Task: estimate the PET-OMat-S (machine-learned potential) result for nickel monosilicide (NiSi) [Pmmn] (-2.25% strain applied along the [100] axis) (remark: without LO-TO splitting).
Answer: highest zone-center phonon frequency 405 cm⁻¹
In the lab, NiSi (Pnma) shows a highest zone-centre phonon of 398 cm⁻¹ (film, Raman scattering at room temperature).

Q: What does EAM (force field) give for Cu3NiCo2 [P-3m1] (remark: without LO-TO splitting)?
A: The highest zone-center phonon frequency is 306 cm⁻¹.

Q: What does PBE give for β-ZnNi [Pm-3m] (remark: without LO-TO splitting)?
A: The highest zone-center phonon frequency is 236 cm⁻¹.

Q: What does GFN1-xTB (tight binding) give for SnSi3Ge4 [Amm2] (-1% equibiaxial strain in (001)) (remark: without LO-TO splitting)?
A: The highest zone-center phonon frequency is 344 cm⁻¹.